Nb4FeCu in P4/nbm, superlattice with 1/1 periodicity by SevenNet-l3i5 (machine-learned potential) => bulk modulus 174 GPa
YbPtSb in F-43m by DFT (PBEsol) => bulk modulus 97 GPa
Cu4Ge2Se3S3 in Pmm2, 1 + 1 superlattice by vdW-DF => density of states within about 0.4 eV of the Fermi level 0.174 states/eV per atom
AuAlSn in Pmmn, superlattice with 2/2 periodicity by DFT (PBEsol) => energy of formation -0.28 eV per atom
Hf3Zr3CN in P312, 2 + 2 superlattice by MS-B86bl (remark: doubtful: it includes the strain energy of another functional's geometry) => energy of formation -0.67 eV per atom
CuAgP2N4 in I-4, superlattice with 1/1 periodicity by PET-OMat-S+D3(BJ) (machine-learned potential) => elastic Debye temperature 556.7 K
SnZnS2, freestanding sheet, bilayer, 180° twist, S above a hollow site by DFT (PBEsol) => density of states within about 0.2 eV of the Fermi level 0.284 states/eV per atom
TaWRh4Ni2 in Cm, superlattice with 2/2 periodicity by DFT (PBEsol) => energy of formation -0.38 eV per atom
Ti4CrWAl2Ga2 in P2/m, 2 + 2 superlattice by r2SCAN meta-GGA => density of states within about 0.4 eV of the Fermi level 0.605 states/eV per atom, spin polarisation near the Fermi level -16.00 %, largest spin moment on one atom 3.579 μB
ordered Cr2Al0.5Ga0.5 in P4/nmm, superlattice with 2/2 periodicity by PET-OMat-S (machine-learned potential) => shear modulus (Hill average) 90.76 GPa, Young's modulus (Hill average) 210.6 GPa, Poisson's ratio (Hill average) 0.160, longitudinal speed of sound in a polycrystal 5.805 km/s, transverse speed of sound in a polycrystal 3.693 km/s, elastic Debye temperature 518.5 K
MgNbFe2 in Fm-3m by HSE03 => density of states within about 0.4 eV of the Fermi level 0.590 states/eV per atom, spin polarisation near the Fermi level -30.89 %, largest spin moment on one atom 3.386 μB
Y2ScGaC in P4/mmm by DFT-LDA => density of states within about 0.4 eV of the Fermi level 0.434 states/eV per atom
Sr2Ag2AsBi in P3m1 by WC => density of states within about 0.4 eV of the Fermi level 0.124 states/eV per atom
NaNbO3 in P4mm by HSE06 hybrid DFT => volume 12.3 Å³ per atom [measured: NaNbO3 (Pbcm): volume = 11.92 Å³/atom (diffraction)]
NaCuMnTe2 in P3m1 by PBEsol+U+SOC => largest spin moment on one atom 4.511 μB, largest orbital moment on one atom, in size 0.005 μB
PbSeS in P4/nbm, 2 + 2 superlattice by vdW-DF2 => density of states within about 0.4 eV of the Fermi level 0.055 states/eV per atom
AlB2-type lutetium diboride by DFT (PBEsol) => density of states within about 0.4 eV of the Fermi level 0.283 states/eV per atom, shear modulus (Hill average) 185.0 GPa, Young's modulus (Hill average) 417.8 GPa, elastic constant C11 453.6 GPa, elastic constant C12 45.98 GPa, elastic constant C13 84.21 GPa
W8CoNi in P4/n, superlattice with 2/2 periodicity by PET-OMat-S (machine-learned potential) => volume 15.3 Å³ per atom
Hf3Ti3Au2 in Pmmm, 1 + 1 superlattice by r2SCAN meta-GGA => mean distance from Ti to its 12 nearest neighbours 3.003 Å
ordered Ba0.5Sr0.5Pb2 in P2/m, superlattice with 1/1 periodicity by HSE06 hybrid DFT => computed band gap 0.00 eV
NiPtZn6 in P4/nmm, 2 + 2 superlattice by AM05 (remark: doubtful: it includes the strain energy of another functional's geometry) => energy of formation -0.28 eV per atom
LaCuAuGaGe in P-4m2, 2 + 2 superlattice by r2SCAN meta-GGA => energy of formation -0.62 eV per atom
RuPSe in P2_1/c by HSEsol => computed band gap 0.93 eV
ScGa2 in P6/mmm by DFT-LDA => density of states within about 0.4 eV of the Fermi level 0.414 states/eV per atom